DFT results

At the DFT-r2SCAN level, SrPb5Te6 (space group C2/m) shows an average electron effective mass of 0.18 mₑ.

According to r2SCAN+rVV10, Sn2Ge2SeTe3 (space group Pm) (uniaxial strain ∥ [010]: -0.8%) has a calculated energy band gap of 0.46 eV.

According to DFT-PBEsol, TiCo4Pt (space group F-43m) has an E_f of -0.29 eV atom⁻¹.

According to RS-DDH, C9H5N (space group P-1) has a calculated Eg^dir of 5.281 eV.

Measurements on C6H3F3 (C2/c) find a volume of 11.65 Å³/atom (233 K, diffraction). At the r2SCAN+D4 level, C6H3F3 (space group C2/c) shows an atomic volume of 10.8 A^3/atom.

In the lab, CaMoO4 (powellite, tetragonal, I41/a) shows a refractive index of 1.974 (at 589 nm). According to DFT-PBEsol, calcium molybdenum oxide (CaMoO4) (space group P4/nbm) has an absorption edge at α = 10 μm⁻¹ of 3.691 eV, a reflectance (589 nm) of 17.66 %, a n at 589 nm of 2.450, an imaginary refractive index (589 nm) of 0.000 and a n at 193 nm of 2.417.

According to RPA@r2SCAN, La2SnCl2 (space group R-3m) has an E_f of -1.73 eV atom⁻¹.

At the DFT-r2SCAN level, Ti3Ir2NiIn2Si (space group Ama2) shows an atomic volume of 15.6 A^3/atom.